DFT results

## beta-LiVAsO5, uniaxial strain ∥ [100]: +0.75%
DFT (PBE) results
largest local magnetic moment (spin contribution): 0.957 μB
E_strained − E_unstrained: 0.025 meV per atom
uniaxial normal stress (compression negative): 0.346 GPa

## tetragonal Cr2SeTe (P4mm), in the Mn2SeTe lattice
rev-vdW-DF2 results
mean distance to the closest neighbouring atom: 2.475 Å
average Cr-site bond length (8 nearest neighbors): 2.541 Å

## A15 Ti3Sb
r2SCAN meta-GGA results
density of electronic states g(E) within roughly 0.2 eV on either side of the Fermi level: 1.600 states/eV per atom

## cadmoselite (CdSe)
r2SCAN meta-GGA results
c33: 81.66 GPa
c44: 12.89 GPa
isotropic Poisson ratio (VRH): 0.368
vL (polycrystal): 3.608 km s⁻¹
polycrystalline transverse sound velocity: 1.647 km s⁻¹
Debye temperature derived from elastic moduli: 179.9 K
measured: C33 = 84.5 GPa (wurtzite), C44 = 13.17 GPa (hexagonal), Poisson's ratio = 0.38 (polycrystal, 295 K, from pulse-echo speeds of sound), longitudinal speed of sound = 3.63 km/s, transverse speed of sound = 1.54 km/s (300 K), Debye temperature = 180 K

## EuIr4In2Si4 (I-42m)
PBE+U results
largest local magnetic moment (spin contribution): 6.700 μB

## trigonal Au2SrSnO4 (P-3m1), (10-10)-plane biaxial strain: +3.6%
DFT-LDA results
E_strained − E_unstrained: 18.94 meV per atom
average of the two in-plane principal stresses (tension taken as positive): 5.107 GPa

## tetragonal W2GeSi3 (I4_1md), uniaxial strain ∥ [001]: -1%
r2SCAN meta-GGA results
atomic volume: 13.7 A^3/atom

## cubic BaZrO3 (Pm-3m), ε = +2.4% along [111], all other strain components zero
GW (G₀W₀@PBEsol) results
calculated minimum direct energy gap: 4.852 eV
measured: unstrained BaZrO3 (cubic perovskite, Pm-3m): smallest direct gap = 4.86 eV (UV-visible transmittance)

## monoclinic Zn3P2O8 (C2/c), uniaxial strain ∥ [001]: +2.4%
DFT (PBE) results
longest P bond length in the first coordination shell: 1.585 Å
mean lateral strain ε_lat: -0.626 %

## rhombohedral GaAlPAs (R3m), (11-20)-plane biaxial strain: +1%
DFT-LDA results
calculated Eg: 1.13 eV

## rhombohedral Ti3CN (R-3)
PET-OMat-S (machine-learned potential) results
modulus of rigidity (Hill average): 112.2 GPa
isotropic Young's modulus in the Voigt–Reuss–Hill (VRH) scheme: 282.0 GPa
c11: 334.3 GPa
c12: 132.6 GPa
c13: 109.0 GPa
c33: 367.6 GPa

## VSe2, two-dimensional structure
PBE+rVV10L results
work function: 5.02 eV

## MgTe (Fm-3m), started as P3121
r2SCAN+D3(BJ)-ATM results
bulk modulus K: 52 GPa

## MnFeTe2, two-dimensional structure, in-plane uniaxial ε = +2%, ⊥ shortest lattice translation, other dimensions kept constant
DFT (PBEsol) results
work function: 4.43 eV

## monoclinic TiTaSi4 (P2_1/m), (001)-plane biaxial strain: -0.5%
DFT-LDA results
longest Ta bond length in the first coordination shell: 2.811 Å
strain perpendicular to the (001) plane: 0.381 %

## TiCoCuAl (P4mm), +1% uniaxial strain along [100]
r2SCAN meta-GGA results
density of electronic states g(E) within roughly 0.2 eV on either side of the Fermi level: 0.649 states/eV per atom
mean Fermi velocity ⟨vF⟩: 3.078 10⁵ m/s
E_strained − E_unstrained: 0.799 meV per atom
uniaxial normal stress (compression negative): 1.801 GPa

## beta-Sn3N4, (0001)-plane biaxial strain: -2%
DFT (PBE) results
E_strained − E_unstrained: 8.807 meV per atom
average of the two in-plane principal stresses (tension taken as positive): -4.045 GPa

## orthorhombic NaLaAl2Ge2 (Pmm2)
DFT (PBE) results
atomic volume: 23.9 A^3/atom

## trigonal In3GaSe2S2 (P3m1), (0001)-plane biaxial strain: -1.5%
PBE+D3(BJ) results
me*: 0.13 m_e

## CuAu-ordered Ga2AsSb, (001)-plane biaxial strain: +3%
PBE+D3(BJ) results
atomic volume: 26.8 A^3/atom

## tetragonal Nb3ZrO8 (I-42m), (110)-plane biaxial strain: -0.75%
DFT (PBEsol) results
atomic volume: 10.5 A^3/atom

## monoclinic WVCN (P2/m)
r2SCAN meta-GGA results
d_avg (V site to first-shell neighbours): 2.124 Å

## GeSi2O6 (C2), -2.4% biaxial strain in the (001) plane
SevenNet-l3i5 (machine-learned potential) results
E_strained − E_unstrained: 3.827 meV per atom
average of the two in-plane principal stresses (tension taken as positive): -1.940 GPa

## C15 Laves phase BaPd2 (Fd-3m), (001)-plane biaxial strain: +2.4%
RPBE results
remark: doubtful
density of electronic states g(E) within roughly 0.2 eV on either side of the Fermi level: 0.253 states/eV per atom

## trigonal GeSi4C4Sn (P3m1)
GFN1-xTB (tight binding) results
lowest zone-centre optic mode frequency (negative when imaginary): 22.12 cm⁻¹

## hexagonal In2SeS (P-6m2)
optB88-vdW results
hole eff. mass (directional harmonic avg.): 0.145 m_e

## trigonal KAgCl2 (P-3m1)
DFT (PBEsol) results
me*: 0.37 m_e

## monoclinic In2ScAlN4 (Cm), uniaxial strain ∥ [100]: +2%
DFT (PBE) results
remark: doubtful
hole eff. mass (directional harmonic avg.): 1.655 m_e

## PbCdS2 (P3m1), at 2 GPa
GLLB-SC results
me*: 0.46 m_e

## ZrTi9Ge6 (Amm2), at 6 GPa
r2SCAN meta-GGA results
lattice parameter a: 5.149 Å
b-axis lattice constant: 13.19 Å
cell length c: 7.423 Å
mass per unit volume: 6.310 g cm⁻³
mean distance to the closest neighbouring atom: 2.567 Å
shortest Ge–neighbor distance in the first coordination shell: 2.543 Å

## Ru3IrO8 (C2/m), +1.5% biaxial strain in the (001) plane
BLYP results
density of electronic states g(E) within roughly 0.4 eV on either side of the Fermi level: 0.591 states/eV per atom
E_strained − E_unstrained: 4.611 meV per atom
average of the two in-plane principal stresses (tension taken as positive): 4.456 GPa

## orthorhombic Cu2AlSb (Pmn2_1)
DFT (PBE) results
density of electronic states g(E) within roughly 0.2 eV on either side of the Fermi level: 0.321 states/eV per atom